Formula	Space group	Case	measured	Theory	Result
ceria (CeO₂)	Fm3̄m, cubic	-	electronic permittivity 5.31 (single crystal, transmissivity and reflectivity), refractive index 2.18 (at 550 nm)	DFT (r2SCAN)	wavenumber of the lowest-lying optical phonon at the Brillouin zone centre (negative if imaginary) 267.4 cm⁻¹; mean clamped-ion dielectric constant 6.935; orientationally averaged refractive index in the long-wavelength limit 2.633; birefringence Δn (ne − no) 0.000
NiGa	Cmcm	on the lattice of NbGa	-	DFT (PBEsol)	wavenumber of the lowest-lying optical phonon at the Brillouin zone centre (negative if imaginary) 21.19 cm⁻¹
PtPd₂Al	P4/mmm, tetragonal	at the lattice parameters of PtPd₂In	-	rev-vdW-DF2	wavenumber of the lowest-lying optical phonon at the Brillouin zone centre (negative if imaginary) 73.26 cm⁻¹
AsPO₂F₆	P1̄, triclinic	pressurized to 8 GPa	-	r²SCAN+D3(BJ)	wavenumber of the lowest-lying optical phonon at the Brillouin zone centre (negative if imaginary) 68.17 cm⁻¹
NbCu₂	I4/mmm, tetragonal	-	-	DFT (PBEsol)	wavenumber of the lowest-lying optical phonon at the Brillouin zone centre (negative if imaginary) 157.7 cm⁻¹
AuCuIn₂Te₄	I4̄2m, tetragonal	-	-	DFT (r2SCAN)	wavenumber of the lowest-lying optical phonon at the Brillouin zone centre (negative if imaginary) 25.56 cm⁻¹
HfSiO4	F-43m	-	-	DFT (r2SCAN)	wavenumber of the lowest-lying optical phonon at the Brillouin zone centre (negative if imaginary) 47.62 cm⁻¹
Fe₂In₃	P3̄m1, trigonal	-	-	PET-OMat-S (machine-learned potential)	wavenumber of the lowest-lying optical phonon at the Brillouin zone centre (negative if imaginary) 75.51 cm⁻¹
LaPtGe₃	I4mm, tetragonal	+3% [001] uniaxial strain	-	DFT (PBEsol)	wavenumber of the lowest-lying optical phonon at the Brillouin zone centre (negative if imaginary) 76.63 cm⁻¹
ordered Mg₀.₅Zn₀.₅Te	P4̄m2, tetragonal	-	-	DFT (PBEsol)	wavenumber of the lowest-lying optical phonon at the Brillouin zone centre (negative if imaginary) 39.35 cm⁻¹
HfRhPdAg	Pmmm, orthorhombic	-	-	hybrid DFT (HSE06)	wavenumber of the lowest-lying optical phonon at the Brillouin zone centre (negative if imaginary) 99.22 cm⁻¹
NaGaAs	C2/m, monoclinic	pressurized to 1.5 GPa	-	DFT (PBEsol)	wavenumber of the lowest-lying optical phonon at the Brillouin zone centre (negative if imaginary) 78.43 cm⁻¹
ordered AlP₀.₅Sb₀.₅	R3m, rhombohedral	[0001] axis strained by +2.25%, remaining dimensions unchanged	-	DFT (r2SCAN)	wavenumber of the lowest-lying optical phonon at the Brillouin zone centre (negative if imaginary) 49.51 cm⁻¹
TaPt₅	Cmmm, orthorhombic	pressurized to 8 GPa	-	hybrid DFT (HSE06)	wavenumber of the lowest-lying optical phonon at the Brillouin zone centre (negative if imaginary) 103.1 cm⁻¹
Zn₂LaPtGa	I4mm, tetragonal	-	-	PET-MAD-S 1.6 (machine-learned potential)	wavenumber of the lowest-lying optical phonon at the Brillouin zone centre (negative if imaginary) 51.27 cm⁻¹
ordered GeS₀.₅Se₁.₅	P1̄, triclinic	-	-	r²SCAN+rVV10	wavenumber of the lowest-lying optical phonon at the Brillouin zone centre (negative if imaginary) 82.18 cm⁻¹
Ba2ZnGe	Fm-3m	-	-	PBEsol+SOC	wavenumber of the lowest-lying optical phonon at the Brillouin zone centre (negative if imaginary) 69.64 cm⁻¹
TaAu	P4/mmm	-	-	HISS	wavenumber of the lowest-lying optical phonon at the Brillouin zone centre (negative if imaginary) 111.6 cm⁻¹
AlGa₃Se₄F₄	P3m1, trigonal	at the lattice parameters of AlGa₃S₄F₄	-	r²SCAN+D3(BJ)	wavenumber of the lowest-lying optical phonon at the Brillouin zone centre (negative if imaginary) 54.88 cm⁻¹
BaMgO₂	P4/nmm, tetragonal	-	-	PET-OMat-S (machine-learned potential)	wavenumber of the lowest-lying optical phonon at the Brillouin zone centre (negative if imaginary) 76.73 cm⁻¹
Ca₂BiSbO₆	C2/m, monoclinic	-	-	SevenNet-0+D3(BJ) (machine-learned potential)	wavenumber of the lowest-lying optical phonon at the Brillouin zone centre (negative if imaginary) 38.29 cm⁻¹
Sr3Ag2Mg2P4	P-3m1	-	-	DFT (r2SCAN)	wavenumber of the lowest-lying optical phonon at the Brillouin zone centre (negative if imaginary) 56.92 cm⁻¹
Ba₃O₂S	P3̄m1, trigonal	-	-	DFT (r2SCAN)	wavenumber of the lowest-lying optical phonon at the Brillouin zone centre (negative if imaginary) 46.64 cm⁻¹
NiSn₄	I4/mmm, tetragonal	-1.2% equibiaxial strain in (001)	-	hybrid DFT (HSE06)	wavenumber of the lowest-lying optical phonon at the Brillouin zone centre (negative if imaginary) 32.94 cm⁻¹
BaPb₂F₆	Immm, orthorhombic	pressurized to 7.5 GPa	-	DFT (r2SCAN)	wavenumber of the lowest-lying optical phonon at the Brillouin zone centre (negative if imaginary) 63.05 cm⁻¹; mean clamped-ion dielectric constant 2.944; orientationally averaged refractive index in the long-wavelength limit 1.716
ordered InTe₀.₅Se₀.₅	Cm, monoclinic	+2% [010] uniaxial strain	-	r²SCAN+D3(BJ)	wavenumber of the lowest-lying optical phonon at the Brillouin zone centre (negative if imaginary) 57.97 cm⁻¹
SrPdF₆	Fm3̄m, cubic	-	-	PET-MAD-S 1.6 (machine-learned potential)	wavenumber of the lowest-lying optical phonon at the Brillouin zone centre (negative if imaginary) -95.55 cm⁻¹
ordered Sn₀.₅Si₀.₅C₃	P3m1, trigonal	-	-	PET-OMat-S (machine-learned potential)	wavenumber of the lowest-lying optical phonon at the Brillouin zone centre (negative if imaginary) 105.7 cm⁻¹
Zr₂WC₂	R3m, rhombohedral	-	-	hybrid DFT (HSE06)	wavenumber of the lowest-lying optical phonon at the Brillouin zone centre (negative if imaginary) 100.8 cm⁻¹
Zr₄N₂TeSe	P6̄m2, hexagonal	-	-	DFT (PBEsol)	wavenumber of the lowest-lying optical phonon at the Brillouin zone centre (negative if imaginary) 91.96 cm⁻¹; phonon-limited in-plane resistivity ρab at 300 K 23.79 μΩ-cm; ρph(300 K) along c 34.82 μΩ-cm; total EPC strength λ 0.486; mean free path of electrons at 300 K 5.761 nm
Mg2CdO3	P-3m1	at 4 GPa	-	DFT (PBEsol)	wavenumber of the lowest-lying optical phonon at the Brillouin zone centre (negative if imaginary) 131.4 cm⁻¹; mean phonon thermal conductivity κph at a temperature of 300 K 11.14 W/m-K; lattice contribution to the thermal conductivity normal to the c axis at 300 K 12.35 W/m-K; average lattice thermal conductivity of the isotopically pure crystal at 300 K 11.53 W/m-K
La₂CdCu	P4/mmm, tetragonal	-	-	PET-OMat-S (machine-learned potential)	wavenumber of the lowest-lying optical phonon at the Brillouin zone centre (negative if imaginary) 64.84 cm⁻¹